## IrS2 (space group P42/mnm)
RPA@r²SCAN results
formation energy: -0.27 eV/atom
experiment: IrS2 (Pnma): formation enthalpy = -138 kJ/mol, or -0.4768 eV/atom

## Pt3PdS8 (space group R-3m)
DFT (LDA) results
remark: doubtful: it includes the strain energy of another functional's geometry
formation energy: -0.61 eV/atom

## SrInAgSSe2 (space group #63)
DFT-HSE06 results
remark: doubtful: it includes the strain energy of another functional's geometry
formation energy: -0.98 eV/atom

## Co2NiPd (space group P4/nmm)
DFT (LDA) results
formation energy: 0.06 eV/atom

## Cu4SnSiS6 (space group #8)
PET-OMat-S (machine-learned potential) results
formation energy: -0.39 eV/atom

## zinc blende ZnPo
PET-MAD-S 1.6 (machine-learned potential) results
formation energy: -0.34 eV/atom

## HfIrSn (space group #216)
LAK results
remark: doubtful: it includes the strain energy of another functional's geometry
formation energy: -0.79 eV/atom

## ZrPdAuIn (space group F-43m)
SCAN results
remark: doubtful: it includes the strain energy of another functional's geometry
formation energy: -0.75 eV/atom

## BaSrH2Br4 (space group #1), P1-ordered, unlike-pair fraction 67%
PET-OMat-S (machine-learned potential) results
formation energy: -1.74 eV/atom

## tantalum digermanide (space group #129)
optB86b-vdW results
formation energy: -0.15 eV/atom

## Cu2CdSnSeTe3 (space group #1)
vdW-DF2 results
remark: doubtful: it includes the strain energy of another functional's geometry
formation energy: -0.20 eV/atom

## SnPt3S4Se4 (space group #156)
SCAN results
remark: doubtful: it includes the strain energy of another functional's geometry
formation energy: -0.49 eV/atom

## Ti2Nb2Ge3 (space group #166)
DFT-r2SCAN results
formation energy: -0.29 eV/atom

## Nb3C4 (space group #71)
rMS-RPBEl results
formation energy: 0.27 eV/atom

## K2SrCdSb2 (space group P-4m2)
DFT-HSE06 results
formation energy: -0.69 eV/atom

## TiAgSi2 (space group P4/nmm)
LAK results
remark: doubtful: it includes the strain energy of another functional's geometry
formation energy: -0.03 eV/atom

## Ge4H6Cl10Si4 (space group #2)
r²SCAN+D3(BJ) results
formation energy: -0.70 eV/atom

## Ta2TiSiC4 (space group #156), P3m1-ordered, unlike-pair fraction 20%
DFT-r2SCAN results
formation energy: -0.18 eV/atom

## Mo2Si3 (space group #116)
SCAN+rVV10 results
remark: doubtful: it includes the strain energy of another functional's geometry
formation energy: -0.04 eV/atom

## LiLuNiSn (space group #216)
DFT-PBEsol results
formation energy: -0.61 eV/atom

## Cr3Ga (space group #223)
DFT-r2SCAN results
formation energy: 0.15 eV/atom
experiment: formation enthalpy = -47.2 kJ/mol (powder, 298 K, direct synthesis calorimetry)

## GdCoAl5 (space group #123)
DFT-HSE06 results
remark: doubtful: it includes the strain energy of another functional's geometry
formation energy: -0.41 eV/atom

## TiPt2S3Se3 (space group P3m1)
DFT (LDA) results
remark: doubtful: it includes the strain energy of another functional's geometry
formation energy: -0.70 eV/atom

## W4S6TeSe (space group #6)
vdW-DF2 results
remark: doubtful: it includes the strain energy of another functional's geometry
formation energy: -0.58 eV/atom